{"formula": "Sb2Te3", "sg": "Pnma", "case": "sheet, 1 layer", "xc": "HSE03", "calculated VBM–CBM gap [eV]": 1.06, "measured": "bulk Sb2Te3 (rhombohedral, R-3m): band gap 0.3 eV"}
{"formula": "orthorhombic ScGe", "sg": "#63", "case": "(001) face, 11.2 Å thick layer", "xc": "DFT (PBEsol)", "workfunction [eV]": 3.74}
{"formula": "GaAl3N4", "sg": "P3m1", "case": "C substituting for N (site 1 of 4), 1 in 16", "xc": "DFT (PBE)", "remark": "doubtful", "total spin moment per cell [μB]": 0.375, "highest spin moment of any atom [μB]": 0.235}
{"formula": "NbAl", "sg": "P-6m2", "case": "(11-20) surface, 7.3 Å film", "xc": "PET-OMat-S (machine-learned potential)", "surface energy per unit area [J/m^2]": 1.71}
{"formula": "rhombohedral ordered Li₃Sb₀.₅As₀.₅", "sg": "#166", "case": "(101̄0) face, 6.5 Å thick layer", "xc": "DFT (r2SCAN)", "remark": "doubtful: it includes the strain energy of another functional's geometry", "surface energy per unit area [J/m^2]": 0.65}
{"formula": "orthorhombic Li₂CuAuO₂", "sg": "#69", "xc": "DFT (PBEsol)", "m_e* [m_e]": 0.44}
{"formula": "monoclinic ordered AlP₀.₅As₀.₅", "sg": "#8", "case": "(010) face, 11.9 Å thick layer", "xc": "DFT (PBEsol)", "IP [eV]": 5.52}
{"formula": "orthorhombic GaAl₂N₃", "sg": "#44", "xc": "PBE+D3(BJ)", "calculated lowest direct band-gap energy E_dir [eV]": 3.274, "measured": "GaAl2N3 (alloy, P63mc): band gap 4.87 eV (film, optical transmittance and reflectance)"}
{"formula": "hexagonal ordered W₀.₅Mo₀.₅S₂", "sg": "#187", "case": "S-site Sb (next to 3 W), site fraction 1/16", "xc": "SevenNet-l3i5 (machine-learned potential)", "remark": "doubtful: it includes the strain energy of another functional's geometry", "ΔE_sub [eV]": 2.03}
{"formula": "monoclinic ordered In₀.₅Al₀.₅As₀.₂₅Sb₀.₇₅", "sg": "#6", "xc": "DFT (PBEsol)", "ΔH_f [eV atom⁻¹]": -0.10}
{"formula": "monoclinic ordered Na₀.₅Li₀.₅NbN₂", "sg": "#10", "xc": "HSE06@PBE", "calculated VBM–CBM gap [eV]": 2.06}
{"formula": "monoclinic ordered Ge₀.₂₅Si₀.₇₅O₂", "sg": "#10", "case": "Si-site Al (site 1 of 2), site fraction 1/12", "xc": "DFT (PBEsol)", "unit cell dimension a [Å]": 4.263, "lattice parameter b [Å]": 2.743, "cell length c [Å]": 8.534, "mean dopant–neighbour distance over the 6 closest atoms [Å]": 1.875, "relative change in volume per atom [%]": 0.890}
{"formula": "orthorhombic MoSi₂C₃", "sg": "#44", "case": "(010) face, 9.6 Å thick layer", "xc": "DFT (PBE)", "remark": "doubtful: it includes the strain energy of another functional's geometry", "surface energy per unit area [J/m^2]": 1.58}
{"formula": "NbWS2Se2", "sg": "P3m1", "case": "In substituting for Nb, 1 in 4", "xc": "PBE+D3(BJ)", "ΔE_sub [eV]": 3.80}
{"formula": "cubic PdSe₂", "sg": "#205", "case": "(010) face, 9.4 Å thick layer", "xc": "DFT (PBEsol)", "workfunction [eV]": 4.82, "measured": "PdSe2 (puckered pentagonal layered, Pbca): work function 4.88 eV (film, 20 layers, Kelvin probe force microscopy)"}
{"formula": "AgInS2", "sg": "Pna21", "case": "(010) surface, 12.3 Å film", "xc": "DFT (r2SCAN)", "average distance from each atom to its closest neighbor [Å]": 2.462, "distance between the top and bottom atomic planes of the slab [Å]": 11.23, "minimum atomic pair distance r_min [Å]": 2.349}
{"formula": "orthorhombic SnMoO₅", "sg": "#26", "xc": "r2SCAN+SOC", "m_e* [m_e]": 1.50}
{"formula": "monoclinic Nb₂O₅", "sg": "#11", "case": "2D sheet, 2 layers thick", "xc": "PBE+D3(BJ)", "CBM depth below vacuum [eV]": 6.42, "measured": "Nb2O5 (phase not stated): electron affinity 4.25 eV (from conduction band minimum versus vacuum)"}
{"formula": "HgCdSTe", "sg": "P3m1", "case": "(11-20) surface, 8.7 Å film", "xc": "DFT (r2SCAN)", "calculated lowest direct band-gap energy E_dir [eV]": 1.421}
{"formula": "c-BN", "xc": "DFT (PBEsol)", "unit cell dimension a [Å]": 3.608, "measured": "a = 3.615 Å (zincblende, 298 K)"}
{"formula": "cubic V₁₂FeCoNi₂", "sg": "#202", "xc": "DFT (PBEsol)", "ΔH_f [eV atom⁻¹]": -0.20}
{"formula": "wurtzite BeO", "sg": "P63mc", "case": "(10-10) surface, 4.7 Å film", "xc": "SevenNet-0 (machine-learned potential)", "surface energy per unit area [J/m^2]": 0.74}
{"formula": "tetragonal TiCoGa₅", "sg": "#123", "case": "Ti-site Zr, site fraction 1/4", "xc": "DFT (PBE)", "unit cell dimension a [Å]": 4.101, "cell length c [Å]": 6.568, "mean dopant–neighbour distance over the 14 closest atoms [Å]": 2.942, "relative change in volume per atom [%]": 1.426}
{"formula": "trigonal TaSiC₂", "sg": "#156", "case": "(112̄0) face, 6.4 Å thick layer", "xc": "DFT (r2SCAN)", "remark": "doubtful: it includes the strain energy of another functional's geometry", "surface energy per unit area [J/m^2]": 2.16}
{"formula": "NiAs-type PtSn", "sg": "#194", "xc": "DFT (PBEsol)", "electronic density of states near the Fermi level (within about 0.2 eV) [states/eV per atom]": 0.364, "mean magnitude of the group velocity on the Fermi surface [10⁵ m/s]": 9.804}
{"formula": "alpha-LiSiNO", "case": "neutral N vacancy, supercell of 32 atoms", "xc": "PW91", "total spin moment per cell [μB]": 0.999, "highest spin moment of any atom [μB]": 0.158}
{"formula": "NbPS", "sg": "Immm", "case": "neutral P interstitial, 30-atom cell", "xc": "AM05", "electronic density of states near the Fermi level (within about 0.4 eV) [states/eV per atom]": 0.445}
{"formula": "orthorhombic ordered Hf₀.₅Zr₁.₅Au₃In₃", "sg": "#42", "case": "neutral Zr self-interstitial, 32-site supercell, all Δμ = 0 relative to the elemental phases", "xc": "PET-OMAD-S (machine-learned potential)", "defect formation energy [eV]": 0.97}
{"formula": "β-Si₃N₄", "case": "(0001) face, 4.4 Å thick layer", "xc": "hybrid DFT (HSE06)", "IP [eV]": 6.62}
{"formula": "monoclinic Ni₃Al₄", "sg": "#12", "case": "(001) face, 4.5 Å thick layer", "xc": "DFT (PBEsol)", "workfunction [eV]": 4.51}
{"formula": "Ca3NAs", "sg": "Pnma", "case": "(001) surface, 10.0 Å film", "xc": "DFT (PBE)", "CBM depth below vacuum [eV]": 0.50}
{"formula": "rhombohedral AgLiCl₂", "sg": "#166", "xc": "revTPSS", "calculated lowest direct band-gap energy E_dir [eV]": 3.008}